Computed values

Formula  Symmetry  System  Theory  Mean atomic volume [Å^3/atom]  experiment
LiIr2Tl  P63/mmc  -  PBEsol  16.4  -
hexagonal close-packed aluminum  -  -  PBEsol  16.4  Al (Fm-3m): volume = 16.41 Å³/atom (diffraction)
MgZn2O3  Cmc2_1  ordered, space group Cmc21, 33% unlike pairs  SevenNet-l3i5+D3(BJ) (machine-learned potential)  12.1  -
Al3PAsSb  P3m1  -1.5% equibiaxial strain in (0001)  PBEsol  23.4  -
Pb2LaNbO6  P4/mmm  -  MACE-MPA-0 (machine-learned potential)  16.4  -
La2S2Te  I4/mmm  at 2 GPa  PBEsol  27.7  -
Na3SbO4 (sodium orthoantimonate)  P-43n  -1% equibiaxial strain in (111)  PBEsol  15.0  unstrained Na3SbO4 (P2/c): volume = 12.21 Å³/atom (diffraction)
Mg2Cu3O5  Imm2  -  PBEsol  10.5  -